DFT results

Task: estimate the HSE06 result for ZnIn3AsTe4 in P1 (remark: without LO-TO splitting).
Answer: highest Γ-point phonon frequency 218 cm⁻¹

Q: What does WC give for trigonal calcium silver telluride CaAg2Te2 in No. 164 (remark: without LO-TO splitting)?
A: The highest Γ-point phonon frequency is 179 cm⁻¹.

Task: estimate the PBEsol result for ScAl4As5 in I-4 (on the lattice of GaAl4As5) (remark: without LO-TO splitting).
Answer: highest Γ-point phonon frequency 358 cm⁻¹

Q: What does r2SCAN give for monoclinic Zr-Ni-Sn compound Zr2NiSn in No. 11 (remark: without LO-TO splitting)?
A: The highest Γ-point phonon frequency is 219 cm⁻¹.

Task: estimate the PBEsol result for BaAl2Zn2 in I4/mmm (remark: without LO-TO splitting).
Answer: highest Γ-point phonon frequency 226 cm⁻¹

Q: What does PET-OMat-S (machine-learned potential) give for tetragonal Mn-Fe-Ni compound MnFe2Ni in No. 139 (under biaxial strain of +1% in the (001) plane) (remark: without LO-TO splitting)?
A: The highest Γ-point phonon frequency is 262 cm⁻¹.

Q: What does PBEsol give for orthorhombic Ag-Pd-Cu-Sn compound Ag3PdCu2Sn2 in No. 38 (remark: without LO-TO splitting)?
A: The highest Γ-point phonon frequency is 185 cm⁻¹.

Q: What does LDA give for cubic scandium gallium oxide Sc3GaO in No. 221 (remark: without LO-TO splitting)?
A: The highest Γ-point phonon frequency is 553 cm⁻¹.

Task: estimate the PBEsol result for cubic manganese iridium cobalt germanide MnIrCoGe in No. 216 (remark: without LO-TO splitting).
Answer: highest Γ-point phonon frequency 251 cm⁻¹

Task: estimate the r2SCAN result for Al2GeTe in I-42d (+1.5% shear strain between [100] and [001]) (remark: without LO-TO splitting).
Answer: highest Γ-point phonon frequency 387 cm⁻¹

Task: estimate the SevenNet-l3i5+D3(BJ) (machine-learned potential) result for tetragonal BiOS2Sb in No. 129 (under biaxial strain of -1.5% in the (001) plane) (remark: without LO-TO splitting).
Answer: highest Γ-point phonon frequency 510 cm⁻¹

Q: What does r2SCAN give for rhombohedral ordered MgGa1.5Al0.5O4 in No. 160 (under biaxial strain of -0.75% in the (0001) plane) (remark: without LO-TO splitting)?
A: The highest Γ-point phonon frequency is 746 cm⁻¹.

Task: estimate the PBEsol+D3(BJ) result for trigonal BiFS in No. 156 (remark: doubtful: it relaxed to a cell whose proportions differ from the given one's by over 8%; without LO-TO splitting).
Answer: highest Γ-point phonon frequency 309 cm⁻¹

Q: What does HSE06 give for SrCu2Te2 in I4/mmm (+1.2% uniaxial strain along [100]) (remark: without LO-TO splitting)?
A: The highest Γ-point phonon frequency is 138 cm⁻¹.

Q: What does r2SCAN give for cubic O8SiSn6 in No. 216 (remark: without LO-TO splitting)?
A: The highest Γ-point phonon frequency is 832 cm⁻¹.

In the lab, CS2 (Cmce) at ambient pressure shows a highest zone-centre phonon of 1530 cm⁻¹ (ATR infrared).
Q: What does rVV10 give for rhombohedral CS2 in No. 167 (at p = 8 GPa) (remark: without LO-TO splitting)?
A: The highest Γ-point phonon frequency is 1547 cm⁻¹.

Q: What does r²SCAN+rVV10 give for trigonal indium zirconium fluoride In2ZrF6 in No. 164 (under biaxial strain of -2.4% in the (0001) plane) (remark: without LO-TO splitting)?
A: The highest Γ-point phonon frequency is 575 cm⁻¹.

Q: What does r2SCAN give for Sn6Si3Ge in R3m (-1% uniaxial strain along [11-20]) (remark: without LO-TO splitting)?
A: The highest Γ-point phonon frequency is 364 cm⁻¹.

Q: What does r²SCAN+D3(BJ) give for monoclinic ordered As2Te2Se0.5S0.5 in No. 10 (remark: without LO-TO splitting)?
A: The highest Γ-point phonon frequency is 229 cm⁻¹.

Q: What does PBEsol give for hexagonal lithium strontium arsenide LiSrAs in No. 187 (cell parameters taken from LiBaAs) (remark: without LO-TO splitting)?
A: The highest Γ-point phonon frequency is 359 cm⁻¹.

Q: What does EAM (force field) give for TiPtCu4 in F-43m (remark: without LO-TO splitting)?
A: The highest Γ-point phonon frequency is 408 cm⁻¹.

Experimentally, unstrained BaO4W (scheelite, I41/a) has a highest zone-centre phonon of 926 cm⁻¹ (single crystal, 300 K, Raman scattering).
Task: estimate the PET-OMat-S (machine-learned potential) result for tetragonal BaO4W (+2.4% shear, axes [110] and [001]) (remark: without LO-TO splitting).
Answer: highest Γ-point phonon frequency 869 cm⁻¹

Q: What does PET-OMat-S (machine-learned potential) give for Pt7Ag in Fm-3m (remark: without LO-TO splitting)?
A: The highest Γ-point phonon frequency is 205 cm⁻¹.

Q: What does HSE06 give for monoclinic ordered Ta0.5Nb0.5Pt in No. 12 (remark: without LO-TO splitting)?
A: The highest Γ-point phonon frequency is 232 cm⁻¹.

Q: What does PBEsol give for zinc-blende CoN (at p = 12 GPa) (remark: without LO-TO splitting)?
A: The highest Γ-point phonon frequency is 685 cm⁻¹.

Task: estimate the MACE-MPA-0 (machine-learned potential) result for tetragonal Ti-Au-Zn compound TiAu2Zn in No. 123 (remark: without LO-TO splitting).
Answer: highest Γ-point phonon frequency 209 cm⁻¹

Task: estimate the r2SCAN result for orthorhombic Ti-Ag compound TiAg in No. 51 (under biaxial strain of +1.2% in the (010) plane) (remark: without LO-TO splitting).
Answer: highest Γ-point phonon frequency 210 cm⁻¹

Task: estimate the r2SCAN result for hexagonal W-Pt compound WPt5 in No. 189 (at p = 4.5 GPa) (remark: without LO-TO splitting).
Answer: highest Γ-point phonon frequency 191 cm⁻¹

Q: What does r2SCAN give for orthorhombic Ba-Pt-Au compound BaPtAu4 in No. 65 (at p = 1 GPa) (remark: without LO-TO splitting)?
A: The highest Γ-point phonon frequency is 177 cm⁻¹.

Q: What does PET-OMat-S (machine-learned potential) give for rutile NbO2 in P42/mnm (at 2.5 GPa) (remark: without LO-TO splitting)?
A: The highest Γ-point phonon frequency is 694 cm⁻¹.

Q: What does r2SCAN give for cubic ordered Sr0.5Ca0.5Sc2O4 in No. 216 (under biaxial strain of +0.75% in the (110) plane) (remark: without LO-TO splitting)?
A: The highest Γ-point phonon frequency is 642 cm⁻¹.

Task: estimate the HSE06 result for tetragonal titanium rhodium bismuth arsenide Ti2Rh2BiAs in No. 115 (remark: without LO-TO splitting).
Answer: highest Γ-point phonon frequency 292 cm⁻¹